crystal  space group  system  functional  result  measured
cristobalite-like boron phosphate  -  -  GGA-PBEsol  lowest zone-centre optic mode frequency (negative when imaginary) 222.9 1/cm; mean electronic dielectric constant ε∞ 2.634; directionally averaged long-wavelength refractive index 1.623; optical birefringence (extraordinary minus ordinary) 0.006  electronic permittivity = 2.7 (tetragonal I-4, single crystal, in the basal plane, 300 K, FTIR reflectivity), refractive index = 1.597 (high-cristobalite type, at 589 nm, mean index), size of the birefringence = 0.0056 (at 589 nm)
TaRuO4  P21/c  -  MACE-MPA-0 (machine-learned potential)  lowest zone-centre optic mode frequency (negative when imaginary) -84.38 1/cm  -
Co2MnNi4Pd  P-4m2, No. 115  -  PET-OMat-S (machine-learned potential)  lowest zone-centre optic mode frequency (negative when imaginary) 132.2 1/cm  -
Cu3Sb2P4  P-43m  -  MACE-MPA-0 (machine-learned potential)  lowest zone-centre optic mode frequency (negative when imaginary) 43.84 1/cm  -
Bi5GaSe4Te5  P3m1  -  SevenNet-0+D3(BJ) (machine-learned potential)  lowest zone-centre optic mode frequency (negative when imaginary) -26.94 1/cm  -
Al2Ge2La  P-3m1, No. 164  -  GGA-PBE  lowest zone-centre optic mode frequency (negative when imaginary) 93.82 1/cm  -
PtS4Sn  P2/m, No. 10  -  PBE+D3(BJ)  lowest zone-centre optic mode frequency (negative when imaginary) 101.0 1/cm  -
Na2Tl  P6/mmm, No. 191  -  PW91  lowest zone-centre optic mode frequency (negative when imaginary) -118.7 1/cm  -
2H-aluminum phosphide  -  -  DFT-LDA  lowest zone-centre optic mode frequency (negative when imaginary) 103.5 1/cm  -
ordered In0.25Ga0.5Al0.25Sb  Pmm2, No. 25  external pressure of 4 GPa  GGA-PBEsol  lowest zone-centre optic mode frequency (negative when imaginary) 27.83 1/cm  -
AsIn6P5  Pmm2, No. 25  -  GFN1-xTB (tight binding)  lowest zone-centre optic mode frequency (negative when imaginary) 34.91 1/cm  -
2H-AgCoO2  P63/mmc  +1.5% biaxial strain in the (0001) plane  GGA-PBEsol  lowest zone-centre optic mode frequency (negative when imaginary) 43.64 1/cm  -
In2NiPd  P2_1/m, No. 11  -  SevenNet-l3i5 (machine-learned potential)  lowest zone-centre optic mode frequency (negative when imaginary) 64.57 1/cm  -
AsIn4N3  P-43m, No. 215  uniaxial strain ε = +2.25% along [111]  GFN1-xTB (tight binding)  lowest zone-centre optic mode frequency (negative when imaginary) 47.61 1/cm  -
B20 iron monosilicide  -  external pressure of 6 GPa  GGA-PBE  lowest zone-centre optic mode frequency (negative when imaginary) 213.6 1/cm  -
HfMg4O8Sn  P2/m, No. 10  -  SevenNet-l3i5 (machine-learned potential)  lowest zone-centre optic mode frequency (negative when imaginary) 71.88 1/cm  -
Cd2IP  R3m, No. 160  -1.5% isotropic strain within the (0001) plane  PBE+D3(BJ)  lowest zone-centre optic mode frequency (negative when imaginary) 32.21 1/cm  -
ordered Ge1.5Si1.5N4  P-6, No. 174  -  r²SCAN  lowest zone-centre optic mode frequency (negative when imaginary) 145.6 1/cm  -
CTiW  P3m1, No. 156  -  PET-MAD-S 1.6 (machine-learned potential)  lowest zone-centre optic mode frequency (negative when imaginary) 171.2 1/cm  -
In2AlAs2Sb  P3m1  -0.8% biaxial strain in the (0001) plane  MACE-MPA-0 (machine-learned potential)  lowest zone-centre optic mode frequency (negative when imaginary) 31.44 1/cm  -
zinc silicon nitride (ZnSiN2)  P3m1, No. 156  +3.6% isotropic strain within the (0001) plane  GGA-PBEsol  lowest zone-centre optic mode frequency (negative when imaginary) 166.5 1/cm  -
GeTeTh  I4/mmm, No. 139  -  PET-MAD-S 1.6 (machine-learned potential)  lowest zone-centre optic mode frequency (negative when imaginary) 27.70 1/cm  -
titanium orthosilicate (TiSiO4)  Cmmm, No. 65  -  PBE+U  lowest zone-centre optic mode frequency (negative when imaginary) 153.8 1/cm  -
CdBe3S2Se2  P3m1  -  PET-OMAD-S (machine-learned potential)  lowest zone-centre optic mode frequency (negative when imaginary) 48.97 1/cm  -
ordered Ga0.5In0.5CuO2  P-3m1, No. 164  -  GGA-PBE  lowest zone-centre optic mode frequency (negative when imaginary) 44.01 1/cm  -
Hf2VRh  P4/mmm  -  MACE-MPA-0 (machine-learned potential)  lowest zone-centre optic mode frequency (negative when imaginary) 75.71 1/cm  -
Pb2ZrTiO6  Pmm2  -  GGA-PBE  lowest zone-centre optic mode frequency (negative when imaginary) 45.03 1/cm  -
CdCu  Fd-3m, No. 227  -  r²SCAN  lowest zone-centre optic mode frequency (negative when imaginary) 110.5 1/cm  -
CaCu2Si2  I4/mmm, No. 139  external pressure of 8 GPa  DFT-LDA  lowest zone-centre optic mode frequency (negative when imaginary) 119.6 1/cm  -
Cd5HgS3Se3  P3m1, No. 156  -  Stillinger-Weber (force field)  lowest zone-centre optic mode frequency (negative when imaginary) 34.35 1/cm  -
KNbSe2  P6_3/mmc, No. 194  -3% isotropic strain within the (0001) plane  PET-OMAD-S (machine-learned potential)  lowest zone-centre optic mode frequency (negative when imaginary) 40.73 1/cm  -
gallium phosphide (GaP)  R-3m, No. 166  +0.5% isotropic strain within the (11-20) plane  GGA-PBEsol  lowest zone-centre optic mode frequency (negative when imaginary) 70.29 1/cm  -